First-principles data

When rhombohedral ordered ZnIn0.5Ga1.5O4 [#166] is calculated with r2SCAN+D3(BJ)-ATM, the theoretical smallest direct gap is 2.760 eV.
When delafossite CuInO2 [R-3m] is calculated with HISS, the theoretical smallest direct gap is 3.691 eV.
We ran PBE0 on zincblende Si0.5Ge0.5 and found that its theoretical smallest direct gap is 3.386 eV.
We ran DFT-LDA on monoclinic ZnSbS3 [#12] and found that its theoretical smallest direct gap is 0.379 eV.
We ran rVV10 on orthorhombic YTeBr [#59] (ε_biax = +1% in the (001) plane) and found that its theoretical smallest direct gap is 1.414 eV.
When MgInAlTe4 [I-4] (-1% uniaxial strain along [100]) is calculated with HSE, the theoretical smallest direct gap is 2.349 eV.
We ran evGW0@r2SCAN on Mg2PtO4 [Cmmm] and found that its theoretical smallest direct gap is 4.541 eV.
We ran GGA-PBEsol on chalcopyrite BeSiN2 [I-42d] (+1.5% biaxial strain in the (100) plane) and found that its theoretical smallest direct gap is 3.426 eV.
When AgAlS2 (chalcopyrite, I-42d) is measured, the band gap is 3.13 eV. When hexagonal AgAlS2 [#194] is calculated with DSH, the theoretical smallest direct gap is 3.175 eV.
When Na3Sb (hexagonal, Na3As type, P63/mmc) is measured, the band gap is 1.1 eV (n-type). We ran HSE on cubic Na3Sb [#225] (-1% axial strain in the [001] direction) and found that its theoretical smallest direct gap is 1.092 eV, its energy relative to the unstrained cell is -0.127 meV/atom and its uniaxial stress, positive in tension is -0.107 GPa.
We ran HSE on tetragonal Cs2TiBr5I [#107] (under biaxial strain of +1% in the (110) plane, other dimensions fixed) and found that its theoretical smallest direct gap is 2.417 eV.
Experimentally, unstrained SiC (cubic, F-43m) has a smallest direct gap of 6.0 eV (300 K). We ran PBEsol+D3(BJ) on 33R-SiC [#160] (ε_biax = +1.5% in the (0001) plane) and found that its theoretical smallest direct gap is 2.970 eV.
Experiment gives BiSBr (Pnma) a smallest direct gap of 1.97 eV (nanostructure, diffuse reflectance). When trigonal BiSBr [#156] is calculated with HSE06+D3(BJ), the theoretical smallest direct gap is 2.385 eV.
We ran r2SCAN+SOC on tetragonal SnHg4Se5 [#82] (using the SnCd4Se5 cell parameters) and found that its theoretical smallest direct gap is 0.971 eV.
Measurements on WSe2 (P63/mmc) find a smallest direct gap of 1.69 eV (as the energy of the A exciton, extrapolated to 0 K, by reflectance contrast spectroscopy, on a flake 20 nm thick). We ran HSE06+D3(BJ) on 3R-WSe2 (ε_biax = -0.5% in the (0001) plane) and found that its theoretical smallest direct gap is 2.347 eV, its energy relative to the unstrained cell is 0.871 meV/atom and its mean in-plane stress, positive in tension is -1.395 GPa.
We ran DFT-LDA on tetragonal In2SnF4 [#139] and found that its theoretical smallest direct gap is 1.612 eV.
As measured, BeSe (zincblende, F-43m) has a smallest direct gap of 5.5 eV (direct gap at zone centre). When wurtzite BeSe is calculated with DFT-LDA, the theoretical smallest direct gap is 3.935 eV.
When rhombohedral InAlO3 [#148] is calculated with B1WC, the theoretical smallest direct gap is 4.282 eV.
We ran HSE06+D3(BJ) on orthorhombic InGaS2Se [#36] and found that its theoretical smallest direct gap is 2.619 eV, its hole mass (harmonic mean over directions) is 0.698 m_e, its shear modulus (Hill average) is 24.33 GPa, its Young's modulus (Hill average) is 61.86 GPa and its Poisson's ratio (Hill average) is 0.271.
In experiments on AgAlTe2 (I-42d) at ambient pressure, the band gap is 2.27 eV (300 K, room-temperature measurement quoted from Tell et al.). We ran PBEsol+D3(BJ) on AgAlTe2 [I-42d] (at 4 GPa) and found that its theoretical smallest direct gap is 1.345 eV.
When orthorhombic HfPbO4 [#47] (using the HfSnO4 cell parameters) is calculated with DSH, the theoretical smallest direct gap is 3.542 eV.
We ran GW (G0W0@HSE06) on rhombohedral Cu3TaS3Te [#160] (applied [0001]–[1-100] shear of +1.12%) and found that its theoretical smallest direct gap is 3.315 eV.
We ran SCAN+rVV10 on Al2STe2 [Imm2] and found that its theoretical smallest direct gap is 2.752 eV.
We ran N12-SX on trigonal PbAg2Se2 [#164] and found that its theoretical smallest direct gap is 1.043 eV.